First-principles data

* monoclinic Sr2HfZrO6 (C2/m): PBE volume per atom 14.1 Å³/atom
* LiLa4CuO8 (Cmmm): LDA volume per atom 12.4 Å³/atom [observed: volume = 12.96 Å³/atom (diffraction)]
* half-Heusler yttrium palladium bismuthide: BLYP volume per atom 26.8 Å³/atom
* tetragonal GaAl2SbAs2 (I-4m2): PBE volume per atom 25.8 Å³/atom